{"formula": "AuAlO2", "sg": "I-42d, #122", "case": "fixed AgAlO2 cell", "xc": "DFT-r2SCAN", "calculated band gap [eV]": 0.00}
{"formula": "AgCu2Bi4", "sg": "R-3m, #166", "case": "under 1.5 GPa pressure", "xc": "rMS-RPBEl", "DOS near EF (about ±0.2 eV) [states/eV per atom]": 0.436}
{"formula": "Li2RaGeSe4", "sg": "I-42m, #121", "xc": "DFT-HSE06", "calculated band gap [eV]": 2.45}
{"formula": "MgGeH6", "sg": "R-3", "xc": "SevenNet-l3i5 (machine-learned potential)", "lowest optical-branch frequency at the BZ center (negative for an imaginary mode) [1/cm]": 222.0}
{"formula": "Hf4N", "sg": "Cmce", "xc": "DFT-r2SCAN", "DOS near EF (about ±0.2 eV) [states/eV per atom]": 0.499}
{"formula": "Sr3Ru2S7", "sg": "I4/mmm, #139", "xc": "MACE-MPA-0 (machine-learned potential)", "atomic volume [Å^3/atom]": 21.7}
{"formula": "RhCo6", "sg": "C2/m, #12", "case": "ε_biax = +0.5% in the (001) plane", "xc": "PET-OMat-S (machine-learned potential)", "strain energy [meV atom⁻¹]": 0.590, "mean in-plane stress σ∥ (positive = tensile) [GPa]": 1.680}
{"formula": "Ge3Sn2Se2Te3", "sg": "C2/m, #12", "xc": "HISS", "calculated min. direct gap [eV]": 0.214}
{"formula": "Zr3TiNb2Ge4", "sg": "Amm2, #38", "xc": "DFT-HSE06", "atomic volume [Å^3/atom]": 17.8}
{"formula": "Nb4Pb3", "sg": "I4/mmm", "xc": "DFT-PBEsol", "atomic volume [Å^3/atom]": 20.6}
{"formula": "ZrRuSi", "sg": "Pnma", "xc": "DFT-PBEsol", "atomic volume [Å^3/atom]": 15.8, "lab value": "ZrRuSi (P-62m): volume = 15.78 Å³/atom (diffraction)"}
{"formula": "CaSnO3", "sg": "P4/mbm", "xc": "DFT (LDA)", "me* [m0]": 0.30}
{"formula": "CdHg4SeTe4", "sg": "Imm2, #44", "case": "ε_biax = -1% in the (001) plane", "xc": "DFT-PBEsol", "atomic volume [Å^3/atom]": 33.0}
{"formula": "C22H15F2O6P", "sg": "P1", "xc": "rVV10", "density ρ [g cm⁻³]": 1.478, "mean nearest-neighbour (NN) spacing [Å]": 1.184, "a-axis lattice constant [Å]": 7.717, "lattice constant b [Å]": 7.942, "lattice parameter c [Å]": 9.353, "mean radius of the first coordination shell around the fluorine site [Å]": 1.395}
{"formula": "CTe2", "sg": "P4_2/mnm, #136", "xc": "rVV10", "calculated min. direct gap [eV]": 1.308}
{"formula": "Fe2WCSn", "sg": "P4/mmm, #123", "case": "fixed Fe2CrCSn cell", "xc": "DFT-r2SCAN", "net spin moment [μB per atom]": 0.77}